Calculations on AgCs2SbCl6 double perovskite with r2SCAN meta-GGA yield a volume of 30.6 Å³/atom. Experimentally, AgCs2SbCl6 (Fm-3m) has a volume of 30.32 Å³/atom (213 K, diffraction). Calculations on orthorhombic ReMo2(001) surface (Fmmm, no. 69) (d_slab = 19.9 Å) with DFT-LDA (remark: doubtful: it includes the strain energy of another functional's geometry) yield a surface energy of 3.37 J/m2. With GGA-PBEsol, we obtain for the (10-10) surface of CoFe (R-3m) (5.0 Å film) a work function of 4.64 eV. With r2SCAN meta-GGA, we obtain for rhombohedral ordered AlAs0.25Sb0.75(11-20) surface (R3m, no. 160) (d_slab = 10.7 Å) a surface energy of 0.63 J/m2. Calculations on an I dopant on a S site (I_S) (3-fold site) in rhombohedral Sb2S3 (R-3m, no. 166) (1/21 substitution) with rev-vdW-DF2 (remark: doubtful) yield a lattice constant c of 27.74 Å, a mean distance from the doped site to its 3 nearest neighbours of 3.179 Å and a change in volume per atom of 4.609 %. Calculations on rocksalt CdSe with MACE-MPA-0 (machine-learned potential) yield a shear modulus (Hill average) of 26.28 GPa, a Young's modulus (Hill average) of 68.32 GPa, an elastic constant C11 of 97.03 GPa, an elastic constant C12 of 36.89 GPa, an elastic constant C44 of 24.01 GPa and a Poisson's ratio (Hill average) of 0.300. In the lab, CdSe (P63mc) shows a shear modulus of 15.29 GPa (polycrystal, 295 K, from pulse-echo speeds of sound), a Young's modulus of 42 GPa and a Poisson's ratio of 0.37. Calculations on a Si dopant on a Ga site (Si_Ga) in monoclinic ordered Ga0.4Al0.6Sb (C2, no. 5) (1/6 substitution) with r2SCAN meta-GGA yield a lattice constant a of 13.79 Å, a lattice constant b of 6.178 Å, a lattice constant c of 9.754 Å, a mean distance from the doped site to its 4 nearest neighbours of 2.642 Å and a change in volume per atom of 0.617 %. Calculations on tetragonal Ni3CoFe8Mn4 (I4mm, no. 107) with r2SCAN meta-GGA yield a density of 7.785 g/cm³, a mean distance to the nearest neighbour of 2.471 Å, a lattice constant a of 5.698 Å, a lattice constant c of 11.85 Å, a mean distance from Co to its 8 nearest neighbours of 2.478 Å and a mean distance from Ni to its 8 nearest neighbours of 2.496 Å. Calculations on orthorhombic WTa(010) surface (Cmmm, no. 65) (d_slab = 11.6 Å) with MACE-MPA-0 (machine-learned potential) yield a surface energy of 2.79 J/m2. With r2SCAN meta-GGA, we obtain for rhombohedral SnInAu(0001) surface (R-3m, no. 166) (d_slab = 22.9 Å) a density of states within about 0.2 eV of the Fermi level of 0.384 states/eV per atom. Calculations on an In dopant on a Ti site (In_Ti) in monoclinic Ti2ThO6 (C2/c, no. 15) (with 25% indium) with GGA-PBEsol yield a net spin moment of the cell of 1 μB and a largest spin moment on one atom of 0.183 μB. Calculations on hcp Cu(0001) surface (P63/mmc, no. 194) (d_slab = 22.7 Å) with r2SCAN meta-GGA yield a mean distance to the nearest neighbour of 2.528 Å, a distance between the film's outermost nuclei of 20.66 Å and a shortest distance between two atoms of 2.520 Å.